Simulation summary

DFT-LDA gives CsCl-type IrAl a volume per atom of 13.2 Å^3/atom.

SevenNet-0 (machine-learned potential) gives CoNiIn (P3m1) a volume per atom of 14.0 Å^3/atom.

GGA-PBE gives WAlN2 (P3m1) (-1.5% biaxial strain in the (0001) plane) a volume per atom of 11.0 Å^3/atom.

SevenNet-l3i5 (machine-learned potential) gives fluorite titanium(IV) oxide (Fm3̄m) a volume per atom of 9.4 Å^3/atom. In experiments on TiO2 (P42/mnm), the volume is 10.39 Å³/atom (diffraction).

GGA-PBEsol gives Mg4SnSiO8 (F-43m) (-1.6% biaxial strain in the (001) plane) a volume per atom of 10.2 Å^3/atom.

SevenNet-l3i5 (machine-learned potential) predicts that CdInAlO4 (R3m) (+0.75% biaxial strain in the (0001) plane) has a volume per atom of 12.8 Å^3/atom.

GGA-PBE predicts that La₅Pb₃ (P6₃/mcm) has a volume per atom of 35.5 Å^3/atom.

GGA-PBE predicts that TiNiCuLi (P4mm) has a volume per atom of 13.6 Å^3/atom.